DFT-PBE predicts that LiSi2BO6 [I-42d] has a volume per atom of 10.8 Å3/atom. Experimentally, LiSi2BO6 (P21) has a volume of 11.12 Å³/atom (diffraction).
DFT-r2SCAN gives BaCu2Cd(CN)6 [#1] a volume per atom of 20.1 Å3/atom.
DFT-r2SCAN predicts that Na3CuC4 [R32] has a volume per atom of 17.2 Å3/atom.
DFT-r2SCAN predicts that dysprosium tantalate (DyTaO4) [#15] has a volume per atom of 12.2 Å3/atom. Experimentally, DyTaO4 (P2/c) has a volume of 12.36 Å³/atom (diffraction).
r²SCAN+U predicts that Na5Co2F12 [#2] has a volume per atom of 12.4 Å3/atom.
DFT-r2SCAN gives BaHgS2 [Pmc21] a volume per atom of 28.4 Å3/atom. Experiment gives it a volume of 27.86 Å³/atom (296 K, diffraction).
DFT-r2SCAN gives Na2WTcO6 [#2] a volume per atom of 12.3 Å3/atom.
DFT-r2SCAN gives BaCd2P2 [P-3m1] a volume per atom of 25.8 Å3/atom.
DFT-r2SCAN predicts that MgRh7H2 [#225] has a volume per atom of 11.6 Å3/atom.
DFT-r2SCAN gives K3Mn2F7 [#139] a volume per atom of 15.6 Å3/atom.
DFT-r2SCAN gives SrCaCuH6 [#216] a volume per atom of 10.6 Å3/atom.
DFT-r2SCAN predicts that rhenium tetraphosphide (ReP4) [#61] has a volume per atom of 15.8 Å3/atom.
DFT-PBE gives LiBiS2 [#156] a volume per atom of 23.9 Å3/atom.
DFT-HSE06 predicts that double perovskite Cs2KInF6 has a volume per atom of 20.4 Å3/atom.
DFT-r2SCAN gives silica (SiO2) [#152] a volume per atom of 16.4 Å3/atom. In experiments on SiO2 (P41212), the volume is 14.27 Å³/atom (diffraction).
DFT-PBE predicts that La2FeRhO6 [#14] has a volume per atom of 12.5 Å3/atom.